First-principles data

* strontium magnesium silver silicide SrMgAg2Si2 (P-3m1): PET-OMat-S (machine-learned potential) formation energy per atom -0.21 eV atom⁻¹
* cobalt aluminum germanide Co5Al4Ge (P4/mmm), -0.5% uniaxial strain parallel to [001]: r2SCAN volume per atom 11.4 Å³ per atom
* ZnGeO3 (Amm2), +0.8% uniaxial strain along [010]: PET-OMat-S+D3(BJ) (machine-learned potential) volume per atom 14.6 Å³ per atom
* intermetallic MoVAl6 (P4/mmm): PET-MAD-S 1.6 (machine-learned potential) softest optical mode frequency at q = 0 (negative if unstable) 148.8 cm⁻¹
* intermetallic YRuAl (P-6m2): PBEsol volume per atom 19.1 Å³ per atom
* Pb2CdSnTe4 (R-3m): r2SCAN a 4.514 Å, unit-cell parameter c 44.16 Å, mass density 7.391 g/cm³, ⟨dNN⟩ 3.159 Å
* ordered NaIn0.5Ga0.5H2 (Amm2), +2.4% uniaxial strain parallel to [001]: HSE06 (remark: without LO-TO splitting) highest Γ-point phonon frequency 1639 cm⁻¹
* ZrTiGe (P-62m): PBEsol+DMFT maximum long-time d-shell magnetic moment in the paramagnetic phase 0.147 μ_B, highest instantaneous on-site magnetic moment of the d electrons 1.636 μ_B, m*/m_band 1.118
* cesium sodium tantalum telluride Cs2NaTaTe4 (I-42m): MN12-SX calculated band gap 2.02 eV
* Zr2CN (Pmma): PBEsol density of electronic states g(E) within roughly 0.2 eV on either side of the Fermi level 0.383 states/eV per atom
* GeSi2 (I41/amd), under an applied pressure of 1 GPa: r2SCAN volume per atom 20.7 Å³ per atom
* titanium platinum silicide TiPtSi (F-43m): r2SCAN+rVV10 (remark: doubtful: it includes the strain energy of another functional's geometry) formation energy per atom -1.05 eV atom⁻¹
* hafnium lead carbide MAX phase, biaxially strained by +1.5% in the (0001) plane, cell otherwise fixed: r2SCAN density of electronic states g(E) within roughly 0.2 eV on either side of the Fermi level 0.370 states/eV per atom, E(ε) − E(0) 8.357 meV atom⁻¹, average in-plane stress (σxx + σyy)/2 (tensile > 0) 4.830 GPa
* barium rhodium boride BaRh2B2 (I4/mmm): r2SCAN a 3.911 Å, unit-cell parameter c 11.43 Å, mass density 6.926 g/cm³, ⟨dNN⟩ 2.373 Å; vs expt.: a = 3.915, c = 11.25 Å (diffraction)
* manganese iridium cobalt germanide MnIrCoGe (F-43m), under an applied pressure of 6 GPa: PET-OMat-S (machine-learned potential) volume per atom 12.9 Å³ per atom
* intermetallic Y2ScPt6Pd3 (C2/m), (010) biaxial strain, ε = +1.5%: PBEsol density of electronic states g(E) within roughly 0.4 eV on either side of the Fermi level 0.691 states/eV per atom, E(ε) − E(0) 7.454 meV atom⁻¹, average in-plane stress (σxx + σyy)/2 (tensile > 0) 4.773 GPa
* InAl2NP2 (P3m1): rVV10 (remark: doubtful: the gap is so narrow that the bands may be crossed or inverted) calculated band gap 0.04 eV
* intermetallic Zr6Ta3IrRh2 (Cmmm): r2SCAN mass density 10.87 g/cm³, ⟨dNN⟩ 2.875 Å, a 4.666 Å, cell parameter along the b axis 13.99 Å, unit-cell parameter c 6.967 Å, mean Rh–neighbor distance (8 nearest neighbors) 2.850 Å
* intermetallic VRh2Pt (P4/mmm): OFR2 Fermi velocity averaged over the Fermi surface 3.210 10⁵ m/s
* LaInCN2O2 (P3m1): LDA me* 0.77 m_0
* ordered Zr3Se1.5S0.5 (Amm2): HSE06+D3(BJ) formation energy per atom -1.36 eV atom⁻¹
* CaCdAsCl (R-3m), lattice parameters set to CaZnAsCl values: PET-OMAD-S+D3(BJ) (machine-learned potential) (remark: without LO-TO splitting) highest Γ-point phonon frequency 285 cm⁻¹
* TiNiCuIn (F-43m): LDA formation energy per atom -0.31 eV atom⁻¹
* InAlTe3 (P21/m), +3.6% shear strain between [010] and [001]: DD-RSH-CAM calculated band gap 1.36 eV
* intermetallic Co2Pt2IrAl (P4mm): HSE06 transverse sound velocity vt of the polycrystalline aggregate 2.436 km s⁻¹, ΘD (elastic) 337.0 K
* palladium tin antimonide PdSnSb2 (Cmmm): LDA density of electronic states g(E) within roughly 0.2 eV on either side of the Fermi level 0.538 states/eV per atom, Fermi velocity averaged over the Fermi surface 8.011 10⁵ m/s
* scandium gallium aluminum nitride ScGaAlN3 (P3m1): PBEsol elastic stiffness c13 93.96 GPa, elastic stiffness c33 504.9 GPa, elastic stiffness c44 118.4 GPa, Poisson's ratio (Voigt–Reuss–Hill average) 0.244, aggregate compressional wave velocity VP 8.947 km s⁻¹, transverse sound velocity vt of the polycrystalline aggregate 5.203 km s⁻¹
* Ba2SrCaC4O12 (Pm): r2SCAN largest normal-mode wavenumber at the simulation cell's Brillouin-zone center 1528 cm⁻¹, enthalpy of mixing ΔH_mix from the P21/m end members BaCaC2O6 and BaSrC2O6 3.539 meV atom⁻¹
* Pt4Ge4TeS3 (R3): HSE06 calculated band gap 1.02 eV
* BaSrSbI (R3m): HISS elastic stiffness c13 14.22 GPa, elastic stiffness c33 30.21 GPa, elastic stiffness c44 12.83 GPa, Poisson's ratio (Voigt–Reuss–Hill average) 0.259, aggregate compressional wave velocity VP 2.953 km s⁻¹, transverse sound velocity vt of the polycrystalline aggregate 1.685 km s⁻¹
* calcium cobalt carbide Ca3CoC4 (C2/m), (100) biaxial strain, ε = +1%: PET-OMat-S (machine-learned potential) (remark: doubtful: it relaxed to a cell whose proportions differ from the given one's by over 8%) softest optical mode frequency at q = 0 (negative if unstable) 102.2 cm⁻¹
* TaMo2SiC4 (P3m1): SevenNet-l3i5 (machine-learned potential) (remark: doubtful: it relaxed to a cell whose proportions differ from the given one's by over 8%) elastic stiffness c44 43.93 GPa, Poisson's ratio (Voigt–Reuss–Hill average) 0.417, aggregate compressional wave velocity VP 6.201 km s⁻¹, transverse sound velocity vt of the polycrystalline aggregate 2.342 km s⁻¹, ΘD (elastic) 342.0 K